Simulation summary

## silicon disulfide (P2$_{1}$/c)
HSE06@PBE results
theoretical band gap: 3.9 eV

## CoCu (P$\bar{3}$m1)
RPBE results
theoretical band gap: 0.0 eV

## GeSi5 (P3m1), (11-20) surface, 5.8 Å film, hydrogen-capped
HSE06@PBE results
theoretical band gap: 2.2 eV

## thallium iodide (Cmcm), 2D sheet, layer number N = 1
DFT (LDA) results
theoretical band gap: 2.6 eV
experiment: bulk TlI (Cmcm): band gap = 2.8 eV

## W2Te3Se (P3m1)
optB86b-vdW results
theoretical band gap: 0.7 eV

## (11$\bar{2}$0)-oriented strontium nitride fluoride surface (R$\bar{3}$m), d$_{slab}$ = 3.8 Å
DFT-PBE results
theoretical band gap: 0.5 eV

## (110)-oriented lithium tetrafluoroaluminate surface (P$\bar{4}$3m), d$_{slab}$ = 8.8 Å
HSE06@PBE results
theoretical band gap: 8.9 eV

## (100)-oriented CaAg surface (Cmcm), d$_{slab}$ = 6.1 Å
DFT-PBE results
theoretical band gap: 0.0 eV

## rock-salt RbBr (Fm-3m), (001) surface, 13.6 Å film
LDA (VWN) results
theoretical band gap: 4.0 eV
experiment: bulk RbBr (rock salt, Fm-3m): band gap = 7.2 eV (mostly low-temperature values)

## BeCl2 (P-3m1)
DFT-HSE06 results
theoretical band gap: 7.3 eV

## 4H-silicon carbide (P6$_{3}$mc)
vdW-DF-cx results
theoretical band gap: 2.2 eV
experiment: band gap = 3.3 eV (4H, approximate)

## (110)-oriented SrPdCdGa$_{2}$ surface (P4/nmm), d$_{slab}$ = 8.8 Å
DFT-PBEsol results
theoretical band gap: 0.0 eV

## W$_{7}$Mo (P$\bar{4}$m2)
DFT-r2SCAN results
theoretical band gap: 0.0 eV

## Ta$_{2}$MoSi$_{6}$ (C222)
DFT-PBE results
theoretical band gap: 0.0 eV

## ferroelectric LiTaO3 (R3c)
HSE06+D3(BJ) results
theoretical band gap: 5.4 eV
experiment: band gap = 4.71 eV (UV absorption edge)

## Al2Ga2PAs2Sb (P2)
WC results
theoretical band gap: 0.3 eV